Pb2HfNbO6 (space group P4/mmm) (at 5 GPa) was studied in PET-OMat-S (machine-learned potential), where its volume equals 13.7 Å^3/atom.

Sn2CSi5 (space group Cmm2, #35) was studied in WC, where its volume equals 20.5 Å^3/atom.

the barium calcium titanium oxide BaCaTi2O6 (space group P4/mmm, #123) (ordered, space group P4/mmm, 33% unlike pairs) was studied in DFT (LDA), where its volume equals 11.7 Å^3/atom.

Pb2SSe (space group Pmm2, #25) was studied in PET-MAD-S 1.6 (machine-learned potential), where its volume equals 28.3 Å^3/atom.

Within DFT-r2SCAN, zinc tetraphosphide (ZnP4) (space group P4_12_12, #92) is found to have a volume of 18.2 Å^3/atom.

Pb3Si3Sb8 (space group Pm, #6) was studied in PET-MAD-S 1.6 (machine-learned potential), where its volume equals 32.7 Å^3/atom.

the dysprosium manganese silicide DyMn2Si2 (space group I4/mmm, #139) was studied in DFT-PBEsol, where its volume equals 15.0 Å^3/atom.

orthorhombic barium metatitanate (uniaxial strain ∥ [100]: -1.6%) was studied in PET-MAD-S 1.6 (machine-learned potential), where its volume equals 13.0 Å^3/atom. In the lab, unstrained BaTiO3 (Amm2) shows a volume of 12.85 Å³/atom (diffraction).

zinc-blende aluminium arsenide (space group F-43m, #216) was studied in PET-OMat-S (machine-learned potential), where its volume equals 23.6 Å^3/atom. Experiment gives AlAs (F-43m) a volume of 22.67 Å³/atom (diffraction).

SiGe (space group Pmma, #51) was studied in Tersoff (force field), where its volume equals 21.3 Å^3/atom.

CsCl-type FeCo was studied in DFT-PBEsol, where its volume equals 11.1 Å^3/atom. As measured, FeCo (Pm-3m) has a volume of 11.66 Å³/atom (diffraction).

Within DFT-PBEsol, rhombohedral perovskite BiAlO3 (biaxial ε_∥ = -0.75%, (0001) plane) is found to have a volume of 10.9 Å^3/atom.

intermetallic IrCo2Ga3 (space group P4/mmm, #123) (P = 3 GPa) was studied in DFT-PBEsol, where its volume equals 12.1 Å^3/atom.

CdZn4SeTe4 (space group R-3m, #166) was studied in DFT (LDA), where its volume equals 22.2 Å^3/atom.

Within SevenNet-0 (machine-learned potential), Ba2PTaO6 (space group P4/mmm, #123) (remark: doubtful: it relaxed to a cell whose proportions differ from the given one's by over 8%) is found to have a volume of 14.7 Å^3/atom.

Within optB88-vdW, the gold indium iodide AuInI4 (space group R-3m, #166) is found to have a volume of 36.0 Å^3/atom.

Within LAK, chromium(III) nitride (CrN) (space group I4/mmm, #139) is found to have a volume of 9.3 Å^3/atom. Measurements on CrN (Fm-3m) find a volume of 8.92 Å³/atom (diffraction).

Within PET-OMat-S (machine-learned potential), the yttrium mercury selenide Y2HgSe4 (space group P3m1, #156) (P = 1.5 GPa) is found to have a volume of 33.3 Å^3/atom.

Within DFT-PBE, the aluminum indium oxide AlInO3 (space group R-3c, #167) is found to have a volume of 10.3 Å^3/atom.

the vanadium niobium oxide VNbO4 (space group Pmma, #51) (uniaxial strain ∥ [010]: -1.5%) was studied in MACE-MPA-0 (machine-learned potential), where its volume equals 18.6 Å^3/atom.

Within SevenNet-l3i5 (machine-learned potential), Ru7Co (space group Pmmm) (+0.8% biaxial strain in the (001) plane) is found to have a volume of 13.8 Å^3/atom.

the barium strontium manganese oxide BaSr2Mn3O9 (space group P6_3/mmc, #194) was studied in PBE+U, where its volume equals 12.2 Å^3/atom.

Within AM05, the potassium lithium iron fluoride K2LiFeF6 (space group P-3m1, #164) is found to have a volume of 14.7 Å^3/atom.

In2Al4PAs5 (space group Cm) was studied in PW91, where its volume equals 25.1 Å^3/atom.

Within DFT-PBEsol, the palladium platinum germanide PdPt5Ge3 (space group Amm2, #38) is found to have a volume of 15.2 Å^3/atom.

Within rigid-ion Morse (force field), GeSi3O8 (space group C2, #5) (uniaxial strain ∥ [001]: -1%) is found to have a volume of 14.3 Å^3/atom.

Within AM05, Cs2SnGeCl6 (space group Pm, #6) is found to have a volume of 34.1 Å^3/atom.

TaNbS4 (space group P-3m1) was studied in PBE+D3(BJ), where its volume equals 18.4 Å^3/atom.

Al2AsP (space group P-4m2, #115) (uniaxial strain ∥ [001]: +1.5%) was studied in PET-OMAD-S (machine-learned potential), where its volume equals 21.7 Å^3/atom.

Ge3Sn (space group Cm, #8) was studied in DFT-PBE, where its volume equals 26.9 Å^3/atom.

Sc3Si2N3O4 (space group I-4m2, #119) was studied in DFT-r2SCAN, where its volume equals 9.5 Å^3/atom.

Within PET-OMat-S (machine-learned potential), the manganese platinum nickel nitride Mn6PtNiN2 (space group P4/mmm, #123) (biaxial ε_∥ = -1.2%, (001) plane) is found to have a volume of 11.6 Å^3/atom.